Calculated properties

With PBE, we obtain for the hexagonal cesium magnesium chloride(112̄0) surface (7.5 Å thick layer) a surface energy of 0.13 J/m2.
With PBE, we obtain for CuNiTe2 [P-3m1] (remark: without LO-TO splitting) a top optical phonon of 176 cm-1.
With SevenNet-0 (machine-learned potential), we obtain for PtPdGe₂ [#31] an energy of formation of -0.49 eV/atom.
With PBE, we obtain for the Mo₂W₂Nb(010) surface [#8] (9.0 Å thick layer) a work function of 4.57 eV.
Calculations on zinc-blende boron phosphide [#216] with HSE06@PBE yield a calculated smallest direct gap of 4.320 eV. Measurements on BP (F-43m) find a smallest direct gap of 4.25 eV (film, photo- and electroreflectance).
With HSE06@PBE, we obtain for the θ-alumina(110) surface [#12] (11.4 Å thick layer) a calculated smallest direct gap of 5.042 eV. Measurements on bulk Al2O3 (α, corundum, R-3c) find a band gap of 8.75 eV.
Calculations on Ba3CaZn2N4 [Amm2] with LDA (remark: doubtful: the cell and its end members may not have kept one structure) yield an energy of mixing from Ca2ZnN2 and Ba2ZnN2 in the I4/mmm structure of 68.22 meV/atom.
With r2SCAN, we obtain for the (110) surface of ScGa [Pm-3m] (14.2 Å film) a work function of 3.87 eV.
Calculations on a nanosheet of SnHf₂S₃Se₃ with SCAN yield an electron affinity of 5.49 eV.
Calculations on Pb6Se2STe3 [Cm] with PET-MAD-S 1.6 (machine-learned potential) yield a bulk modulus of 43 GPa.
Calculations on an iron-for-cobalt substitution in delafossite CoPdO₂ (1 in every 7 substituted) with PBE yield a density of states within about 0.4 eV of the Fermi level of 0.423 states/eV per atom, a spin polarisation near the Fermi level of -22.88 %, a net spin moment of the cell of 0.832 μB and a largest spin moment on one atom of 0.962 μB.
With HSEsol, we obtain for Ge substituting for P in BPS4 [I222] (under +2.4% of biaxial strain in the (001) plane, 16.7% Ge) a calculated widest gap near the Fermi level of 2.707 eV and a calculated gap between filled and empty levels of 0.000 eV. Experimentally, undoped BPS4 (alloy, Ibam) has a band gap of 3.3 eV (UV-vis-NIR spectroscopy).